- Fe9Co5Ni2 (P4/mmm): PET-OMat-S (machine-learned potential) V/N 11.5 Å3/atom
- vanadium sulfide VS2 (P-3m1): PBE+D3(BJ) V/N 16.0 Å3/atom
- InGaZnO4 (R3m), +2.4% uniaxial strain along [11-20]: GGA-PBE V/N 12.3 Å3/atom
- tantalum phosphide TaP4 (P4/mmm): r²SCAN V/N 16.7 Å3/atom
- B2 CoGa (Pm-3m): PET-OMat-S (machine-learned potential) V/N 12.0 Å3/atom; vs observed: volume 11.98 Å³/atom (diffraction)
- Pd3P2S8 (P-3m1), [1-100] axis strained uniaxially by +1.5%: PET-MAD-S 1.6+D3(BJ) (machine-learned potential) V/N 23.0 Å3/atom; vs observed: unstrained Pd3P2S8 (P-3m1): volume 22.54 Å³/atom (diffraction)
- perovskite MnRbF3 (Pm-3m): r²SCAN V/N 15.1 Å3/atom
- WSSe (P-3m1): rev-vdW-DF2 V/N 19.5 Å3/atom